## ZrTiAs2Se2 [C2/c]
PET-OMAD-S (machine-learned potential) results
ΔHf: -1.02 eV atom⁻¹

## NbSe₂Cl₂, isolated sheet, +2% in-plane uniaxial strain perpendicular to the shortest lattice vector, other dimensions fixed
HSE06 results
average distance from each atom to its closest neighbor: 2.469 angstrom
out-of-plane distance between the outermost atoms: 4.307 angstrom
shortest Nb–X distance (X in the first shell): 2.600 angstrom
distance from niobium to the furthest atom in its first coordination sphere: 2.974 angstrom

## AuCu₂GaTe₄ [Fmm2, no. 42]
PBEsol results
calculated E_gap: 0.00 eV

## C₇H₅N [Pc, no. 7]
r2SCAN+D3(BJ) results
lattice parameter along the a axis: 3.737 angstrom
lattice parameter b: 5.882 angstrom
cell parameter along the c axis: 12.04 angstrom
ρ: 1.300 g/cm3
average distance from each atom to its closest neighbor: 1.135 angstrom
lattice angle β of the conventional cell: 95.38 degrees
experimental value: a = 3.829, b = 6.033, c = 12.139 Å (single crystal, 135 K, single-crystal X-ray diffraction, on the paper's own axes)

## Cd₃Pb₂Se₄Te [R3m, no. 160]
PBEsol results
remark: doubtful: the gap is so narrow that the bands may be inverted
hole eff. mass (directional harmonic avg.): 0.281 mₑ

## Ag₃Rh₃Cu₆Al₄ [Cm, no. 8]
vdW-DF2 results
remark: doubtful: it includes the strain energy of another functional's geometry
ΔHf: -0.16 eV atom⁻¹

## SrMg₂Zn₂ [I4/mmm, no. 139]
PET-OMat-S (machine-learned potential) results
ΔHf: -0.19 eV atom⁻¹

## GeBiSbTe4 [Cm], -3.6% biaxial strain in the (100) plane, other dimensions held
r2SCAN+rVV10 results
calculated E_gap: 0.00 eV
experimental value: unstrained GeBiSbTe4 (trigonal, R-3m): band gap = 0.2 eV

## Cu2NiSn [P4/mmm], -4.5% uniaxial strain along [110]
CHGNet 0.3.0 (machine-learned potential) results
V/N: 13.7 Å^3/atom
experimental value: unstrained Cu2NiSn (Fm-3m): volume = 13.26 Å³/atom (diffraction)

## YZnSn [P6₃/mmc, no. 194], +1% equibiaxial strain in (0001)
HSE06 results
V/N: 22.7 Å^3/atom

## Co8Ru [I4/mmm]
r2SCAN results
bulk modulus: 216 GPa

## K₂AgAuTe₂ [C2/m, no. 12]
PBEsol results
calculated minimum direct energy gap: 2.065 eV